Simulation summary

formula & space group & system & method & remark & result & experimental value \\
\hline
CrTi2ZrN4 & R3m & O substituting for N (next to 3 Cr and 3 Ti), 1 in 16 & DFT (PBEsol) & - & N(E) within ~0.4 eV of EF 0.379 states/eV per atom; spin polarisation near the Fermi level -5.92 %; net spin magnetisation per cell 7.646 Bohr magnetons; maximum site-projected spin moment 1.934 Bohr magnetons & - \\
double perovskite InO6SbSr2 & - & neutral antisite In on the Sb sublattice (In_Sb), periodic cell with 40 atoms & r2SCAN+D3(BJ)-ATM & - & calculated widest DOS gap near the Fermi level EF 2.578 eV; calculated E_gap (HOMO-LUMO) 0.000 eV & InO6SbSr2 (P21/c): optical gap 4.0 eV (roughly, leaving aside a weak absorption at lower energies, at room temperature, by diffuse reflectance, on a powder) \\
CsRbTe & F-43m, #216 & neutral Te vacancy (V_Te), periodic cell with 24 atoms & DFT (r2SCAN) & - & average displacement of first-nearest-neighbor atoms away from the defect site 0.092 angstrom; largest displacement of a host atom 0.200 angstrom & - \\
GaF3 & R-3c & (10-10) surface, 7.2 Å film & DFT (r2SCAN) & doubtful: two programs disagree under PBEsol & E_surf 0.9 J/m^2 & - \\
LaScPd2Ga2 & P-3m1 & (10-10) surface, 11.5 Å film & hybrid DFT (HSE06) & - & vacuum work function 4.3 eV & - \\
Cs2PdS2 & Immm, #71 & - & DFT (LDA) & - & mean atomic volume 27 Å3/atom & - \\
ordered In0.25Ga0.5Al0.25Se & P3m1, #156 & neutral Ga vacancy (V_Ga) (site 4 of 4), 48 atoms per supercell, pure elements as reference & PBEsol+D3 & doubtful: it includes the strain energy of another functional's geometry & defect formation energy 2.5 eV & - \\
nickel dichloride & P6_3mc, #186 & - & DFT (LDA) & - & magnetization M 0.7 μB/atom & - \\
Lu2Pt & Pnma, #62 & (010) surface, 6.9 Å slab & CHGNet 0.3.0 (machine-learned potential) & - & E_surf 0.7 J/m^2 & - \\
SC16 gallium(III) arsenide & - & Be on the Ga site (Be_Ga), sublattice concentration 1/32 & DFT (r2SCAN) & - & unit cell dimension a 6.936 angstrom; mean dopant–neighbour distance over the 4 closest atoms 2.325 angstrom; volumetric strain based on volume per atom -1.107 % & - \\
N6RuTi3Zr2 & C2/m, #12 & - & SCAN & doubtful: it includes the strain energy of another functional's geometry & ΔHf -1.5 eV per atom & - \\
ordered Ga0.625Al0.375As0.5Sb0.5 & Cm, #8 & - & hybrid DFT (HSE06) & - & calculated widest DOS gap near the Fermi level EF 0.801 eV; calculated E_gap (HOMO-LUMO) 0.801 eV & - \\
NiRh2Zn3 & P-3m1, #164 & Al on the Zn site (Al_Zn) (next to 1 Ni, 7 Rh and 6 Zn), sublattice concentration 1/18 & DFT (PBEsol) & - & substitution energy -1.6 eV & - \\
pentatitanium trisilicide & I4/mcm, #140 & - & hybrid DFT (HSE06) & - & N(E) within ~0.4 eV of EF 0.734 states/eV per atom & - \\
Al7CoNi3Rh3 & P1, #1 & neutral antisite Co on the Ni sublattice (Co_Ni) (next to 8 Al, 2 Co and 4 Rh), 28 atoms per supercell, pure elements as reference & r2SCAN+rVV10 & - & defect formation energy 0.1 eV & - \\
ordered MgS0.5Se0.5 & I-42d, #122 & (110) surface, 12.3 Å slab & PBEsol+D3 & - & E_vac − E_CBM 3.2 eV & - \\
iron(II) pyrophosphate & C2/m, #12 & (010) surface, 4.0 Å slab & DFT (r2SCAN) & - & mean nearest-neighbour (NN) spacing 1.609 angstrom; geometric slab thickness excluding atomic radii 2.524 angstrom; shortest interatomic distance 1.520 angstrom & - \\
Hf2GaN & R-3m & Ta substituting for Hf, 1 in 14 & DFT (PBEsol) & - & N(E) within ~0.4 eV of EF 0.345 states/eV per atom & - \\
CaIr2RhAl4 & R-3m & (10-10) surface, 3.6 Å film & DFT (r2SCAN) & doubtful & N(E) within ~0.2 eV of EF 0.414 states/eV per atom & - \\
W5RuPt4 & P4/mmm & - & PET-OMAD-S (machine-learned potential) & - & arithmetic mean of the Voigt and Reuss shear moduli 146.6 GPa; E_Hill 379.1 GPa; C11 573.5 GPa; C12 128.1 GPa; C13 215.5 GPa; C33 483.0 GPa & - \\
AlRh7 & Fm-3m, #225 & Au on the Rh site (Au_Rh) (next to 2 Al and 10 Rh), sublattice concentration 1/28 & OFR2 & doubtful: it includes the strain energy of another functional's geometry & substitution energy 0.6 eV & - \\
FeMn4Ni4Pt & - & film with its surfaces parallel to the (110) planes, thickness t ≈ 9 Å (ordered-cell indices), Co substitution at the outermost Mn sites & HISS & - & magnetization M 2.2 μB/atom & - \\
LiSrP & P-6m2 & (11-20) surface, 6.4 Å film & HISS & - & ionization potential (IP) 3.5 eV & - \\
ordered ReSe0.5Te1.5 & P-1, #2 & two-dimensional crystal, number of layers: 1 & BEEF-vdW & - & ionization potential (IP) 5.0 eV & - \\